Calculated properties

DFT (r2SCAN) predicts that cinnabar HgTe has a volume per atom of 32.8 A^3/atom. When HgTe (F-43m) is measured, the volume is 33.85 Å³/atom (diffraction). DFT (r2SCAN) predicts that VFeB2 (vanadium iron boride) (Pmc2_1) has a heat of formation of -0.55 eV per atom. DFT-PBE gives CsTbCdTe3 (cesium terbium cadmium telluride) (Cmcm) (remark: 4f moments left out) a magnetic moment of 0.00 μB/atom. DFT (r2SCAN) gives the V-Cr-Ni compound VCrNi4 (Pmmm) a shear elastic modulus of 99 GPa and a Young modulus of 255 GPa.